Calculated properties

* HfAuIn in F-43m, +2% biaxial strain in the (001) plane: PET-OMat-S (machine-learned potential) energy relative to the unstrained cell 8.625 meV/atom, mean in-plane stress, positive in tension 3.002 GPa
* Pd₃PtSi₈ in Pm3̄m, no. 221: MS-B86bl density of states within about 0.4 eV of the Fermi level 0.304 states/eV per atom
* RuPtGaGe in F4̄3m, no. 216: MACE-MPA-0 (machine-learned potential) (remark: without LO-TO splitting) highest zone-center phonon frequency 174 cm⁻¹
* NaTaOCl4 in C2: rVV10 shear modulus (Hill average) 10.29 GPa, Young's modulus (Hill average) 27.13 GPa, Poisson's ratio (Hill average) 0.318
* 1T-molybdenum ditelluride in P3̄m1, no. 164: BEEF-vdW lowest optical phonon at the zone centre (negative if imaginary) 107.6 cm⁻¹
* Mg₂CaBN₃ in P6₃/mmc, no. 194, -1.5% biaxial strain in the (0001) plane: LAK volume 14.2 Å³ per atom
* magnesium orthosilicate (Mg₂SiO₄) in P3̄m1, no. 164, +3.6% uniaxial strain along [11-20]: PET-OMat-S (machine-learned potential) volume 11.0 Å³ per atom [experiment: unstrained Mg2SiO4 (Pnma): volume 10.37 Å³/atom (diffraction)]
* Y₂SnS in R3̄m, no. 166, on the lattice of Y2GeS: PET-OMAD-S (machine-learned potential) lowest optical phonon at the zone centre (negative if imaginary) 155.7 cm⁻¹
* wurtzite aluminum nitride, +1% uniaxial strain along [0001]: DD-r2SCANH computed smallest direct gap 6.542 eV [experiment: unstrained AlN (2H, P63mc): band gap 6.2 eV (direct)]
* CdHg₃STe₃ in Amm2, no. 38: PET-OMat-S (machine-learned potential) formation energy -0.23 eV per atom
* Ti₂Zn in P6₃/mmc, no. 194, on the lattice of Ti2Al: PBEsol+SOC net magnetic moment 0.22 μB per atom
* CsFeF6 in R-3m: PBEsol bulk modulus 13 GPa
* TaNiSi in F-43m, +2% biaxial strain in the (001) plane: r2SCAN (remark: without LO-TO splitting) highest zone-center phonon frequency 318 cm⁻¹
* LiGaSTe in Cc, no. 9: r2SCAN (remark: doubtful) hole mass (harmonic mean over directions) 0.769 m_e
* YCuAl in C2/m: MACE-MPA-0 (machine-learned potential) volume 19.5 Å³ per atom
* Ti₂NbAlC₂ in P6₃mc, no. 186: rev-vdW-DF2 volume 12.9 Å³ per atom
* NaIn₂GaF₆ in Fm3̄m, no. 225: optB88-vdW volume 15.2 Å³ per atom
* ZrPt2S2Se4 in P3m1: HSE06+D3(BJ) elastic constant C33 53.35 GPa, elastic constant C44 33.24 GPa, Poisson's ratio (Hill average) 0.210
* Sc₄Co in I4/m, no. 87, +1% biaxial strain in the (100) plane, other dimensions held: MACE-MPA-0 (machine-learned potential) lowest optical phonon at the zone centre (negative if imaginary) 95.20 cm⁻¹
* LaYGaSn in Amm2, no. 38: MACE-MPA-0 (machine-learned potential) (remark: without LO-TO splitting) highest zone-center phonon frequency 153 cm⁻¹
* Hf₃C₂N in P3̄m1, no. 164: HSEsol+SOC density of states within about 0.2 eV of the Fermi level 0.125 states/eV per atom
* Mg₇S₂Se₃Te₂ in R3m, no. 160: r2SCAN formation energy -1.37 eV per atom
* SrO in P63/mmc: PBEsol elastic constant C33 163.7 GPa, elastic constant C44 44.18 GPa, Poisson's ratio (Hill average) 0.347 [experiment: SrO (rock salt, Fm-3m): Poisson's ratio 0.212 (single crystal, 300 K, Hill average from single-crystal constants, ultrasonic pulse)]
* Cs2Pd3Se4 in Fmmm: SevenNet-l3i5 (machine-learned potential) volume 31.6 Å³ per atom